Computed values

SevenNet-l3i5 (machine-learned potential) predicts that CaLaZr₂O₆ (R32) (remark: without LO-TO splitting) has a highest phonon wavenumber at q = 0 (without LO–TO splitting) of 608 cm^-1.
HSE06 gives BaSbO₃ (R-3) (-0.75% biaxial strain in the (11-20) plane) (remark: without LO-TO splitting) a highest phonon wavenumber at q = 0 (without LO–TO splitting) of 652 cm^-1. Measurements on unstrained BaSbO3 (breathing-distorted cubic perovskite, Fm-3m) find a highest zone-centre phonon of 672 cm⁻¹ (powder, Raman scattering).